Simulation summary

Experimentally, SrSnO3 (Pnma) has an optical gap of 3.88 eV (298 K, direct allowed transition, undoped, UV-visible absorption). At the GW (G₀W₀@PBE) level, tetragonal SrSnO3 (I4/mcm) shows a computed band-gap energy of 2.98 eV. According to PBE0, HfSnS4 (P-3m1, No. 164) ((0001)-plane biaxial strain: -1.2%) has a computed band-gap energy of 2.49 eV. According to AM05, BeCo2O3 (Imm2, No. 44) has a computed band-gap energy of 0.00 eV. Experimentally, unstrained SnO2 (rutile, P42/mnm) has a band gap of 3.8 eV (powder, UV-vis-NIR diffuse reflectance). At the r²SCAN level, fluorite-type tin dioxide (Fm-3m, No. 225) (at the lattice parameters of ZrO2) shows a computed band-gap energy of 0.62 eV. At the RPBE level, Ni2CuZn3 (P4/mmm, No. 123) ((110)-plane biaxial strain: -2%) shows a computed band-gap energy of 0.00 eV. At the revPBE level, NbWTi2Se8 (P3m1, No. 156) (at 6 gigapascals) shows a computed band-gap energy of 0.00 eV. According to GW (G₀W₀@PBE), YGaAl2N4 (P3m1, No. 156) (at the lattice parameters of ScGaAl2N4) has a computed band-gap energy of 2.91 eV. According to GGA-PBE, GaAl2As2P (Cm) (+1.2% uniaxial strain along [100]) has a computed band-gap energy of 1.42 eV. In the lab, unstrained AlN (2H, P63mc) shows a band gap of 6.2 eV (300 K). According to WC, wurtzite aluminum nitride (P63mc, No. 186) ((0001)-plane biaxial strain: -2%) has a computed band-gap energy of 4.28 eV. Measurements on PbSe0.5Te0.5 (alloy, Fm-3m) find a band gap of 0.3 eV (300 K, optical gap). At the DFT-LDA level, Pb2SeTe (C2/m) shows a computed band-gap energy of 0.61 eV. According to GW (G₀W₀@PBEsol), Pb2AlTaO6 (P4/mmm) has a computed band-gap energy of 2.86 eV. At the GGA-PBE level, VTaGe4 (Pmc21, No. 26) (+1% axial strain in the [001] direction) shows a computed band-gap energy of 0.00 eV. At the BLYP level, HfWTi2O8 (Cmmm, No. 65) shows a computed band-gap energy of 0.00 eV. According to PBE+D4, a 2D form of CaZnCl4 (in-plane εxx = εyy = +3%) has a computed band-gap energy of 3.91 eV. According to r²SCAN, Al2AsP (P-4m2) has a computed band-gap energy of 1.60 eV. According to r²SCAN, NiAgIn2 (C2/m, No. 12) has a computed band-gap energy of 0.00 eV. According to GGA-PBE, MgCdHF3 (Cmcm, No. 63) ((001)-plane biaxial strain: +1.5%) has a computed band-gap energy of 4.29 eV. At the r²SCAN+rVV10 level, GeSb2S4 (R3m, No. 160) shows a computed band-gap energy of 0.23 eV. According to GGA-PBEsol, a 2D form of InSbTe3 (uniaxial strain εxx = -1%, x ∥ shortest lattice vector) (remark: doubtful: the cells may differ in a second way, such as a distortion that only some of them made, so their differences needn't come from the stated change) has a computed band-gap energy of 0.42 eV. In the lab, HfO2 (amorphous) shows a band gap of 5.7 eV (electron energy loss spectroscopy). According to GGA-PBEsol, cubic hafnium oxide has a computed band-gap energy of 3.64 eV. Experimentally, SrTiO3 (I4/mcm) has a band gap of 3.22 eV (perovskite, single crystal, 8 K, photoluminescence). According to B3LYP, antiferrodistortive strontium titanate has a computed band-gap energy of 3.76 eV. Measurements on unstrained In2Ge2O7 (C2/m) find a band gap of 4.43 eV. According to HSEsol, monoclinic indium germanate (-2.4% axial strain in the [001] direction) has a computed band-gap energy of 3.72 eV. In the lab, HfS2 (P-3m1) shows a band gap of 2.06 eV (an indirect gap, at 20 K, by optical transmittance and thermoreflectance, on a single crystal). According to HSE06@PBE, 1T-HfS2 (P-3m1) (-1% biaxial strain in the (0001) plane) has a computed band-gap energy of 1.65 eV. At the GGA-PBEsol level, Bi3InN4 (Pmmm, No. 47) shows a computed band-gap energy of 0.00 eV. As measured, unstrained SrPd2As2 (I4/mmm) has a band gap of 0 eV (a metal, no gap). At the r²SCAN level, SrPd2As2 (I4/mmm) (+2% biaxial strain in the (001) plane) shows a computed band-gap energy of 0.00 eV. At the DFT-LDA level, Ta2VTiSi4 (Pmm2, No. 25) shows a computed band-gap energy of 0.00 eV. At the GGA-PBE level, CdMgSSe (P3m1) shows a computed band-gap energy of 1.51 eV. According to PBE0@PBE, Ag2Na2Cl3Br (Pmm2, No. 25) ((001)-plane biaxial strain: +2.4%) has a computed band-gap energy of 4.36 eV. According to GGA-PBE, In5AlN3As3 (Cm, No. 8) (+2.25% axial strain in the [010] direction) has a computed band-gap energy of 0.00 eV. At the HSE level, a 2D form of WSSe (uniaxial strain εxx = +0.75%, x ∥ shortest lattice vector) shows a computed band-gap energy of 2.29 eV. At the DFT-LDA level, BaSr2P2O8 (R-3m, No. 166) ((0001)-plane biaxial strain: +1.5%) shows a computed band-gap energy of 4.95 eV. According to r²SCAN+SOC, γ-CuTi-type TiAg has a computed band-gap energy of 0.00 eV.